DFT results

PBE gives CoPdLa4O8 (space group C2/m) a ρ_calc of 6.660 g cm⁻³, a ⟨dNN⟩ of 2.147 Å, a lattice parameter along the a axis of 13.49 Å, a unit-cell parameter b of 3.915 Å, a unit cell dimension c of 8.124 Å and a β (conventional cell) of 99.53 deg. PBEsol gives In3PAs2 (space group P3m1) a ρ_calc of 5.327 g cm⁻³, a ⟨dNN⟩ of 2.591 Å, a lattice parameter along the a axis of 4.257 Å, a unit cell dimension c of 10.44 Å and an In-site bond length averaged over the 4 nearest neighbours of 2.608 Å. PBE gives Cs2MoCl3Br3 (space group R3m) a ρ_calc of 3.684 g cm⁻³, a ⟨dNN⟩ of 2.772 Å, a lattice parameter along the a axis of 7.682 Å, a unit cell dimension c of 18.73 Å and a Cs-site bond length averaged over the 12 nearest neighbours of 3.843 Å. In the lab, CoS (P63/mmc) shows a density of 5.95 g/cm³ and a = 3.374, c = 5.187 Å (NiAs type). PBEsol predicts that NiAs-type cobalt(II) sulfide has a ρ_calc of 6.351 g cm⁻³, a ⟨dNN⟩ of 2.285 Å, a lattice parameter along the a axis of 3.305 Å, a unit cell dimension c of 5.029 Å and a Co-site bond length averaged over the 6 nearest neighbours of 2.285 Å. PBEsol gives PtFeB2 (space group Imma) a ρ_calc of 12.36 g cm⁻³, a ⟨dNN⟩ of 2.001 Å, a lattice parameter along the a axis of 3.058 Å, a unit-cell parameter b of 3.205 Å, a unit cell dimension c of 14.94 Å and a Pt-site bond length averaged over the 7 nearest neighbours of 2.301 Å. LDA gives ZrTiN2 (space group P-6m2) a ρ_calc of 6.710 g cm⁻³, a ⟨dNN⟩ of 2.160 Å, a lattice parameter along the a axis of 3.024 Å, a unit cell dimension c of 5.221 Å and a Ti-site bond length averaged over the 6 nearest neighbours of 2.138 Å. PBEsol gives CaBaAsI (space group Pmm2) a ρ_calc of 3.408 g cm⁻³, a ⟨dNN⟩ of 2.955 Å, a lattice parameter along the a axis of 4.873 Å, a unit-cell parameter b of 5.008 Å, a unit cell dimension c of 7.571 Å and an As-site bond length averaged over the 4 nearest neighbours of 2.916 Å. PBE+D3(BJ) gives WTaS2Se2 (space group Pm) a ρ_calc of 8.376 g cm⁻³, a ⟨dNN⟩ of 2.477 Å, a lattice parameter along the a axis of 5.691 Å, a unit-cell parameter b of 3.286 Å, a unit cell dimension c of 12.44 Å and a β (conventional cell) of 90.01 deg. Experimentally, Bi2O3 (P21/c) has a density of 9.33 g/cm³ (296.45 K). PBE gives bismuth oxide (Bi2O3) (space group R-3c) a ρ_calc of 9.165 g cm⁻³, a ⟨dNN⟩ of 2.290 Å, a lattice parameter along the a axis of 6.378 Å and a Bi-site bond length averaged over the 6 nearest neighbours of 2.414 Å. PBEsol gives AlGa2YN4 (space group P3m1) a ρ_calc of 5.122 g cm⁻³, a ⟨dNN⟩ of 1.961 Å, a lattice parameter along the a axis of 3.284 Å, a unit cell dimension c of 10.81 Å and an Y-site bond length averaged over the 4 nearest neighbours of 2.171 Å. PBEsol gives CdSn4S5 (space group I-4m2) a ρ_calc of 4.137 g cm⁻³, a ⟨dNN⟩ of 2.689 Å, a lattice parameter along the a axis of 4.122 Å, a unit cell dimension c of 35.32 Å and a Sn-site bond length averaged over the 4 nearest neighbours of 2.761 Å. Experiment gives NiFe (P4/mmm) a = 2.533, c = 3.582 Å (tetrataenite, X-ray diffraction). Experiment gives NiFe (tetrataenite, P4/mmm) a density of 8.275 g/cm³ (calculated from cell). PBE predicts that L10 NiFe (space group P4/mmm) has a ρ_calc of 8.421 g cm⁻³, a ⟨dNN⟩ of 2.512 Å, a lattice parameter along the a axis of 2.512 Å, a unit cell dimension c of 3.580 Å and a minimum pair distance r_min around Ni sites of 2.512 Å. PBE+D3(BJ) gives ReW2TaS8 (space group Pmm2) a ρ_calc of 7.915 g cm⁻³, a ⟨dNN⟩ of 2.406 Å, a lattice parameter along the a axis of 3.203 Å, a unit-cell parameter b of 11.77 Å, a unit cell dimension c of 5.515 Å and a Re-site bond length averaged over the 6 nearest neighbours of 2.396 Å. PBE predicts that HfZrSiGe (space group Pmm2) has a ρ_calc of 8.259 g cm⁻³, a ⟨dNN⟩ of 2.735 Å, a lattice parameter along the a axis of 3.945 Å, a unit-cell parameter b of 7.583 Å, a unit cell dimension c of 4.980 Å and a Zr-site bond length averaged over the 12 nearest neighbours of 3.023 Å. r2SCAN predicts that Nb2CN (space group P4/mmm) has a ρ_calc of 8.008 g cm⁻³ and a ⟨dNN⟩ of 2.221 Å. PBE+D3(BJ) predicts that LuCaNH2 (space group P-6m2) has a ρ_calc of 3.866 g cm⁻³, a ⟨dNN⟩ of 2.223 Å, a lattice parameter along the a axis of 3.627 Å, a unit cell dimension c of 8.710 Å and a Lu-site bond length averaged over the 3 nearest neighbours of 2.094 Å. PBE gives SnHgSe2 (space group R-3m) a ρ_calc of 7.647 g cm⁻³, a ⟨dNN⟩ of 2.956 Å, a lattice parameter along the a axis of 4.198 Å, a unit cell dimension c of 20.37 Å and a Hg-site bond length averaged over the 6 nearest neighbours of 2.965 Å. PBEsol predicts that Cu2OSe (space group R-3m) has a ρ_calc of 7.508 g cm⁻³, a ⟨dNN⟩ of 2.238 Å, a lattice parameter along the a axis of 3.196 Å, a unit cell dimension c of 16.65 Å and a Cu-site bond length averaged over the 6 nearest neighbours of 2.319 Å. PBEsol predicts that V6GeAl (space group Pm-3) has a ρ_calc of 6.317 g cm⁻³, a ⟨dNN⟩ of 2.429 Å, a lattice parameter along the a axis of 4.741 Å and an Al-site bond length averaged over the 12 nearest neighbours of 2.653 Å. In the lab, BaZrO3 (Pm-3m) shows a density of 6.26 g/cm³ (pycnometry) and a = 4.185 Å (cubic). PBEsol gives cubic BaZrO3 (space group Pm-3m) a ρ_calc of 6.265 g cm⁻³, a ⟨dNN⟩ of 2.266 Å, a lattice parameter along the a axis of 4.185 Å and a Ba-site bond length averaged over the 12 nearest neighbours of 2.959 Å. In the lab, CuO (C2/c) at ambient pressure shows a density of 6.43 g/cm³ (specific gravity). LDA predicts that CuO (space group Cmcm) (at 1 GPa) has a ρ_calc of 6.593 g cm⁻³, a ⟨dNN⟩ of 1.822 Å and a minimum pair distance r_min around Cu sites of 1.820 Å. Experiment gives unstrained ScN (cubic, Fm-3m) a density of 4.21 g/cm³ (theoretical density). PBE predicts that rock-salt scandium nitride ((001) in-plane biaxial strain of +1.5%) has a ρ_calc of 4.176 g cm⁻³, a ⟨dNN⟩ of 2.237 Å, a shortest N–neighbor distance in the first coordination shell of 2.237 Å, a longest N bond length in the first coordination shell of 2.289 Å and a strain perpendicular to the (001) plane of -0.795 %. Experiment gives LaAlO3 (perovskite, R-3c) at ambient pressure a density of 6.532 g/cm³ (from unit-cell volume). PBEsol gives lanthanum aluminate (LaAlO3) (space group I4/mcm) (pressurized to 2 GPa) a ρ_calc of 6.653 g cm⁻³, a ⟨dNN⟩ of 2.016 Å and a minimum pair distance r_min around Al sites of 1.892 Å. PBEsol gives Al2B3N4Sb (space group Cm) a ρ_calc of 4.319 g cm⁻³, a ⟨dNN⟩ of 1.675 Å, a lattice parameter along the a axis of 8.808 Å, a unit-cell parameter b of 2.841 Å, a unit cell dimension c of 8.520 Å and a β (conventional cell) of 107.6 deg. PBEsol predicts that Nb5B2Si T2 phase has a ρ_calc of 7.674 g cm⁻³, a ⟨dNN⟩ of 2.335 Å, a lattice parameter along the a axis of 6.204 Å, a unit cell dimension c of 11.56 Å and an average distance from the Nb site to its first coordination shell of 2.660 Å. PBE gives TiLa2MgO6 (space group R-3) a ρ_calc of 5.967 g cm⁻³, a ⟨dNN⟩ of 2.067 Å, a lattice parameter along the a axis of 5.633 Å, a unit cell dimension c of 13.55 Å and a Ti-site bond length averaged over the 6 nearest neighbours of 1.969 Å. Measurements on GeO2 (P42/mnm) find a density of 6.2777 g/cm³ (rutile, 298 K, X-ray density) and a = 4.396 Å (298 K, X-ray powder diffraction). PBE predicts that rutile germanium dioxide has a ρ_calc of 5.936 g cm⁻³, a ⟨dNN⟩ of 1.900 Å, a lattice parameter along the a axis of 4.489 Å, a unit cell dimension c of 2.905 Å and a Ge-site bond length averaged over the 6 nearest neighbours of 1.916 Å. PBE predicts that LiKO (space group P6_3/mmc) has a ρ_calc of 2.402 g cm⁻³, a ⟨dNN⟩ of 2.291 Å, a lattice parameter along the a axis of 3.464 Å, a unit cell dimension c of 8.255 Å and a K-site bond length averaged over the 12 nearest neighbours of 2.874 Å. In the lab, SrZrO3 (I4/mcm) shows a density of 5.3 g/cm³ (tetragonal perovskite, 1173 K, theoretical density) and a = 5.85, c = 8.295 Å (tetragonal, high-temperature form, above 900 C). PBE gives tetragonal perovskite strontium zirconate a ρ_calc of 5.303 g cm⁻³, a ⟨dNN⟩ of 2.210 Å, a lattice parameter along the a axis of 5.815 Å, a unit cell dimension c of 8.403 Å and a Zr-site bond length averaged over the 6 nearest neighbours of 2.106 Å. PBEsol gives CuPt-ordered In2PAs (space group R3m) a ρ_calc of 5.199 g cm⁻³, a ⟨dNN⟩ of 2.570 Å, a lattice parameter along the a axis of 4.231 Å, a unit cell dimension c of 20.74 Å and an In-site bond length averaged over the 4 nearest neighbours of 2.592 Å. PBEsol gives Sn3La2SrO9 (space group P-3m1) a ρ_calc of 6.659 g cm⁻³, a ⟨dNN⟩ of 2.202 Å, a lattice parameter along the a axis of 5.873 Å, a unit cell dimension c of 7.226 Å and a Sn-site bond length averaged over the 6 nearest neighbours of 2.084 Å. PBEsol gives SnGaAg (space group I4mm) a ρ_calc of 8.214 g cm⁻³, a ⟨dNN⟩ of 2.885 Å, a lattice parameter along the a axis of 3.133 Å, a unit cell dimension c of 12.21 Å and an Ag-site bond length averaged over the 12 nearest neighbours of 2.998 Å.